Computed values

TiGeSi(001) slab in P2/c, 6.5 Å film by r2SCAN (remark: doubtful: it includes the strain energy of another functional's geometry) => surface energy γ 1.8 J m⁻²
Mg2SO in P4/mmm by revTPSS => theoretical bandgap energy 3.3 eV
Na2Ag3Cl5 in C2/m, (010) surface, 5.9 Å film by PBE+D3 => theoretical bandgap energy 2.2 eV
Fe5Mn(100) slab in C2/m, 10.2 Å film by PBEsol => net spin moment 2.0 μB/atom
Ba2TiNbS6 in P-3m1, (10-10) surface, 17.3 Å film by PBE => work function 3.4 eV
WMoS4 in Cm, sheet, 1 layer by PBE => theoretical direct gap Eg,dir 1.780 eV; vs lab value: bulk Mo0.5W0.5S2 (alloy, 2H, P63/mmc): smallest direct gap = 1.94 eV (80 K, reflectance spectroscopy)
FeCl2(100) slab in P4_2/mnm, 14.9 Å film by PW91 (remark: not the ground state; doubtful: it includes the strain energy of another functional's geometry) => surface energy γ 0.0 J m⁻²
Al5V2(100) slab in P4/mbm, 13.4 Å film by PBE (remark: doubtful: it includes the strain energy of another functional's geometry) => surface energy γ 1.9 J m⁻²
GaBa3N3(0001) slab in P6_3/m, 14.2 Å film by vdW-DF-C09 => valence band maximum below the vacuum level 2.3 eV
YKF4(11-20) slab in R-3m, 5.9 Å film by PBEsol => electron affinity (EA) 1.5 eV
Al2Ga2P3Sb in R3m, As-for-Sb substitution, 1 in 4 by LDA => theoretical width of the largest electronic gap close to EF 0.293 eV, theoretical energy of the lowest unoccupied state relative to the highest occupied state 0.293 eV
GaAl2In9As12 in Cm by MACE-MPA-0 (machine-learned potential) => volume 28 Å^3/atom
Ni5Cu in Cm by PBEsol => DOS near EF (about ±0.4 eV) 1.510 states/eV per atom, near-EF spin polarization -64.96 %, maximum local spin moment 0.638 μB
VTaO5(010) slab in P2_1/m, 3.7 Å film by PBE+U => electron affinity (EA) 4.5 eV
Ni3Pt, film, in (111) orientation,, about 8 Å thick, with Fe for the outermost Pt by PBE => DOS near EF (about ±0.2 eV) 1.359 states/eV per atom, near-EF spin polarization -75.32 %, maximum local spin moment 3.075 μB
chalcopyrite MgSiP2(110) slab, 4.1 Å film by HSE06@PBE => theoretical bandgap energy 2.0 eV; vs lab value: bulk MgSiP2 (chalcopyrite, I-42d): band gap = 2.03 eV
HfSSe in C2/m, two-dimensional crystal, 1 layer by r2SCAN+D3(BJ) => hole eff. mass (directional harmonic avg.) 0.208 m0
rhombohedral NbLiO3(11-20) slab in R3c, 5.2 Å film by HSE06@PBE => valence band maximum below the vacuum level 8.0 eV
BiY2O2(100) slab in I4/mmm, 5.8 Å film by r2SCAN (remark: doubtful) => DOS near EF (about ±0.2 eV) 0.234 states/eV per atom
Te2As2S(010) slab in C2/m, 7.7 Å film by PBE => electron affinity (EA) 4.3 eV
ZrNbP in Pnma, (001) surface, 12.4 Å film by PBEsol => work function 4.0 eV
SnIn4(010) slab in C2/m, 5.3 Å film by PBE => work function 4.0 eV
CdO in Fm-3m, (001) surface, 7.1 Å film by r2SCAN => valence band maximum below the vacuum level 5.0 eV
PbFCl-type BaFCl by SevenNet-l3i5 (machine-learned potential) => volume 24 Å^3/atom; vs lab value: volume = 23.56 Å³/atom (diffraction)
Pt3CrSe8 in P2/m, two-dimensional crystal, 2 layers by rev-vdW-DF2 => net spin moment 0.2 μB/atom
Ga2TeSe in P3m1, two-dimensional crystal, 4 layers by PBE+D3(BJ) => cleavage energy 0.3 J m⁻²
Ge2SiN4 in R3m by r2SCAN (remark: doubtful: it includes the strain energy of another functional's geometry) => formation energy -0.4 eV/atom
orthorhombic NiGe(001) slab, 8.6 Å film by MACE-MPA-0 (machine-learned potential) => surface energy γ 1.2 J m⁻²
δ-GaSe, two-dimensional crystal, 4 layers by HSE06@PBE => theoretical bandgap energy 2.0 eV; vs lab value: GaSe (P63mc): band gap = 3.0 eV (film, 2 layers, 77 K, scanning tunnelling spectroscopy)
T2-Al2MgC2, P-for-C substitution, 8.33% P by PBE+D3(BJ) => theoretical width of the largest electronic gap close to EF 1.615 eV, theoretical energy of the lowest unoccupied state relative to the highest occupied state 0.000 eV
theta-Al2O3(001) slab, 21.9 Å film by PBE (remark: doubtful: it includes the strain energy of another functional's geometry) => surface energy γ 1.8 J m⁻²; vs lab value: Al2O3 (phase not stated): mean surface energy = 0.905 J/m² (polycrystal)
Co4MoHf in F-43m, neutral Co-on-Mo antisite defect, 24-atom cell, from the pure elements by PBE (remark: doubtful: it includes the strain energy of another functional's geometry) => E_f -0.2 eV